DFT results

| formula | symmetry | case | expt. | method | remark | result |
|---|---|---|---|---|---|---|
| trigonal Cd2ZnTe3 | P3m1, No. 156 | P3m1 ordering, 17% unlike pairs | - | DFT-PBE | - | volume 34 Å³/atom |
| beta-MoGe2 | - | +1% isotropic strain within the (001) plane | - | DFT-PBE | - | density of states within about 0.2 eV of the Fermi level 0.240 states/eV per atom; mean Fermi velocity 3.766 10⁵ m/s; energy relative to the unstrained cell 3.160 meV/atom; mean in-plane stress, positive in tension 3.509 GPa |
| tetragonal Zn3As2 | P4_2/nmc, No. 137 | lattice fixed to that of Zn3P2 | - | PET-OMat-S (machine-learned potential) | - | lowest optical phonon at the zone centre (negative if imaginary) -34.32 cm⁻¹ |
| tetragonal WReO6 | P4/mmm, No. 123 | - | - | PET-MAD-S 1.6 (machine-learned potential) | - | shear modulus (Hill average) 125.8 GPa; Young's modulus (Hill average) 321.3 GPa; highest zone-centre vibration of the computed cell 1043 cm⁻¹; Poisson's ratio (Hill average) 0.277; longitudinal speed of sound in a polycrystal 7.514 km/s; transverse speed of sound in a polycrystal 4.176 km/s |
| orthorhombic HfNbN2 | Ama2, No. 40 | - | - | PW91 | - | density of states within about 0.4 eV of the Fermi level 0.371 states/eV per atom |
| orthorhombic LiC | Immm, No. 71 | -0.75% isotropic strain within the (100) plane | - | DFT-PBE | - | lowest optical phonon at the zone centre (negative if imaginary) 285.5 cm⁻¹; mean electronic relative permittivity 3.331; long-wavelength refractive index (mean over directions) 1.825 |
| SnBr2 | - | sheet | - | DFT-PBEsol | - | ionization energy 6.4 eV |
| Hf3SnO8 | Pmm2 | - | - | DFT-PBE | - | mean electron effective mass 0.45 m_e |
| tetragonal CoIn3 | P4_2/mnm, No. 136 | +1.5% isotropic strain within the (001) plane | unstrained CoIn3 (P42/mnm): volume = 20.68 Å³/atom (diffraction) | PET-OMAD-S (machine-learned potential) | - | volume 20 Å³/atom |
| rhombohedral CeO | R3m, No. 160 | under 9 GPa | - | DFT-PBEsol | not the ground state | volume 18 Å³/atom |
| monoclinic Cd2Mg6S7Se | Cm, No. 8 | - | - | DFT-PBEsol | - | density 2.974 g/cm³; mean distance to the nearest neighbour 2.463 Å; lattice constant a 27.10 Å; lattice constant b 4.075 Å; lattice constant c 7.058 Å; β of the conventional cell 105.1 ° |
| AlBN2 | P3m1 | - | - | PET-OMAD-S (machine-learned potential) | - | volume 8 Å³/atom |